TiTe2, sheet by HSE03 => theoretical band gap 0.00 eV
4H-Ge (space group P6_3/mmc) by PBEsol (remark: without LO-TO splitting) => highest Γ-point phonon frequency 283 cm^-1 [expt.: Ge (Fd-3m): highest zone-centre phonon 301 cm⁻¹ (Raman spectroscopy)]
InSbSTe2, free-standing 2D crystal, at the lattice parameters of BiSbSTe2 by HSE06 (remark: doubtful) => CBM depth below vacuum 4.98 eV
CoFe (space group P2_1/m) by PET-OMat-S (machine-learned potential) => ΔH_f -0.01 eV atom⁻¹
Ga2PAs (space group P3m1) by PBE (remark: without LO-TO splitting) => highest Γ-point phonon frequency 353 cm^-1
ZrTiO4 (space group I-4m2), (001) plane strained biaxially by +2% by HSE06 => theoretical direct gap E_g,dir 3.790 eV [expt.: unstrained ZrTiO4 (alloy, Pbcn): band gap 3.65 eV (diffuse reflectance at room temperature)]
Pt3NiSi4 (space group Pm), -2% biaxial strain in the (010) plane by PBE => N(E) within ~0.2 eV of E_F 0.267 states/eV per atom, strain energy per atom 9.455 meV per atom, average in-plane stress (σ_xx + σ_yy)/2 (tensile > 0) -5.355 GPa
KNaSbNbO6 (space group F-43m), (110) plane strained biaxially by +1.5% by PET-OMAD-S (machine-learned potential) => strain energy per atom 5.688 meV per atom, average in-plane stress (σ_xx + σ_yy)/2 (tensile > 0) 4.760 GPa
In2Ga2SSe3 (space group P3m1) by PBE+D3(BJ) => average electron effective mass 0.10 mₑ
InGaSeTe (space group P-6m2), +1% biaxial strain in the (0001) plane, other dimensions held by PBE+D3(BJ) (remark: doubtful: differences from other cells or methods may come from unequal k-meshes, smearings or other settings) => lowest optical phonon frequency at Γ (imaginary shown as negative) 17.30 cm^-1
fluorite-type CoSi2, (110) plane strained biaxially by -2.25% by PBEsol => atomic volume 12.2 Å³ per atom [expt.: unstrained CoSi2 (Fm-3m): volume 12.87 Å³/atom (diffraction)]
Ga2TeSe (space group P-6m2) by PBEsol+D3 (remark: doubtful: it includes the strain energy of another functional's geometry) => ΔH_f -0.42 eV atom⁻¹